formula; symmetry; case; theory; remark; calculated Eg^dir [eV]; lab value
Zn2SeTe; P3m1; -; HSE06@PBE; -; 1.470; ZnSe0.5Te0.5 (alloy, F-43m): band gap 2.12 eV
rhombohedral AlBAsSb (11-20); #160; slab thickness = 3.9 Å; DFT-PBE; -; 1.148; -
Na3HF2; C2/m; -; HSE06@PBE; -; 5.385; -
orthorhombic MgSiN2; Pna21; (010) surface, 16.2 Å film; hybrid DFT (HSE06); -; 4.476; MgSiN2 (Pna21): smallest direct gap 6.35 eV (film, optical transmittance)
Li3N; P6/mmm; (10-10) surface, 18.8 Å film; HSE06@PBE; doubtful: the cell may not be fully relaxed; 2.090; -
rock-salt MgS; Fm-3m; -; PW91; -; 3.843; -
rhombohedral NaYS₂ (11-20); #166; slab thickness = 5.9 Å; DFT-PBE; -; 1.666; -
hexagonal Y₂O₂S (11-20); -; slab thickness = 5.7 Å; HSE06@PBE; -; 3.261; -
monoclinic BaGa₂As₂; #14; -; DFT-PBE; -; 1.289; -
hexagonal BiTeI; #186; -; r2SCAN+D4; -; 1.564; BiTeI (P-3m1): band gap 0.38 eV
4H-SiC; P63mc; (10-10) surface, 10.7 Å film, hydrogen-capped; PBEsol+D3(BJ); -; 2.527; bulk SiC (cubic, F-43m): smallest direct gap 6.0 eV (300 K)
rhombohedral ordered CdS₀.₈Se₀.₂ (11-20); #160; slab thickness = 6.2 Å; DFT (r2SCAN); -; 2.094; -
monoclinic ordered W₀.₅Mo₀.₅Te₂; #12; 2D slab, 1L; PBE0@PBE; -; 2.257; -
orthorhombic tridymite (SiO₂); #20; -; HSE06@PBE; -; 7.356; SiO2 (P42/mnm): optical gap 8.75 eV (single crystal, 290 K, optical absorption threshold)
zincblende Si₀.₅Ge₀.₅ (110); -; 21.8-Å-thick slab passivated with hydrogen; DFT (r2SCAN); -; 1.068; -
trigonal Al₃N₂As (11-20); #156; slab thickness = 8.2 Å; DFT-PBE; doubtful: the gap is so narrow that the bands may be crossed or inverted; 0.122; -
orthorhombic BAl₂P₂As (100); #44; slab thickness = 5.5 Å; DFT-PBEsol; -; 0.397; -
Pt2SSe3; P2/m; sheet, 2 layers; DFT (LDA); -; 0.826; -
MgCd3S2Te2; R3m; -; DFT-PBEsol; doubtful: the gap is so narrow that the bands may be crossed or inverted; 0.068; -
NaInSeTe; C2/m; (100) surface, 8.0 Å film; DFT-PBEsol; -; 1.814; -
monoclinic ordered GeS₀.₅Se₀.₅; #11; 2D slab, 1L; DFT (r2SCAN); -; 1.596; bulk GeS0.5Se0.5 (alloy, Pnma): smallest direct gap 1.38 eV (polarised absorption and photoreflectance)
orthorhombic ordered In₀.₂Al₀.₈Sb; #44; -; hybrid DFT (HSE06); -; 1.570; -
monoclinic ZrSSe; #12; 2D slab, 2L; HSE06@PBE; -; 1.519; -
baddeleyite-type HfO₂; -; -; HSE06@PBE; -; 5.931; smallest direct gap 5.61 eV (monoclinic, powder, 300 K, diffuse reflectance)
orthorhombic LiSi₂N₃ (110); #36; slab thickness = 4.6 Å; PBE0@PBE; -; 5.484; -
monoclinic ordered In₀.₄Ga₀.₆As (010); #8; slab thickness = 8.2 Å; hybrid DFT (HSE06); -; 1.776; In0.4Ga0.6As (alloy, F-43m): band gap 0.9 eV (polycrystal, direct, n-type, extrapolated to 0 K, optical absorption)
Mg3H2Cl4; I4/mmm; -; PBE+D3; -; 3.823; -
HgS; -; (110)-oriented film, ≈12 Å thick, S → Se substitution at the outermost S sites; HSE06@PBE; -; 1.034; -
HgZnSeTe; R3m; (11-20) surface, 8.6 Å film; DFT (r2SCAN); -; 1.259; -
hexagonal ordered GaTe₀.₅Se₀.₅; #186; -; HSE06@PBE; -; 1.058; GaTe0.5Se0.5 (alloy, monoclinic, C2/m): band gap 1.8 eV (nanostructure, photoluminescence)
YScInN3; -; (010) film, about 7 Å thick (on the ordered crystal's own axes), with Ga for the outermost Y; DFT (r2SCAN); -; 0.926; -
YTlBr4; Cmmm; (010) surface, 15.7 Å film; HSE06@PBE; -; 4.244; -